DFT results

Formula  Space group  System  Method  Average volume per atom [Å3/atom]  measured
CaYPt4Ga2  P-6m2, no. 187  -  PBEsol  18.4  -
TaAu3  P4/mmm, no. 123  -  HSE12s  17.4  -
Cu2In  P4/nmm, no. 129  -  MS1  15.1  -
TaTiW4Mo2  P-4m2, no. 115  -  PET-MAD-S 1.6 (machine-learned potential)  16.1  -
Zr4SnC2Sb  P-6m2  -  mBEEF  17.7  -
Na2CuAs  Cmcm, no. 63  -  r²SCAN+D3(BJ)  20.0  -
SbAsS2F2  Pmn21, no. 31  -  SCAN+rVV10  17.3  -
HfNbO4  I-4m2, no. 119  external pressure of 12 GPa  MACE-MPA-0 (machine-learned potential)  12.7  -
PdAu2Zn2  R-3m  at 1.5 GPa  MS0  14.9  -
IrAsO4  I41md, no. 109  -  r²SCAN  10.3  -
Sr2MnO3  Immm  -  PBEsol  14.2  -
TiPS  P4/nmm, no. 129  -  MACE-MPA-0 (machine-learned potential)  13.9  -
Cd2I3Cl3  C2  +1% biaxial strain in the (001) plane  PBEsol  42.7  -
Sc2PC  R-3m  -  N12  14.6  -
La3AuZn2  P4/mmm, no. 123  -  LDA  24.5  -
Sc3CuIn2Al3  P-62m, no. 189  -  PET-OMAD-S (machine-learned potential)  18.8  -
Cs2PdH2  I4/mmm, no. 139  -  LDA  23.5  -
K2LiScI6  I4/m, no. 87  -  BEEF-vdW  39.5  -
In3AlP3As  R3m, no. 160  -  SevenNet-0 (machine-learned potential)  25.7  -
SrPdH6  R-3m, no. 166  -2.25% [0001] uniaxial strain  OFR2  9.9  -
Sn2Ge3S2Se3  R3m  -  r²SCAN+rVV10  23.6  -
chalcopyrite magnesium silicon diphosphide  I-42d, no. 122  -  PET-OMat-S (machine-learned potential)  21.2  volume 20.65 Å³/atom (diffraction)
CdZn3SnO6  R3m, no. 160  -  SevenNet-0+D3(BJ) (machine-learned potential)  12.9  -
SrAg2GeSi  I4mm, no. 107  -  r²SCAN  20.8  -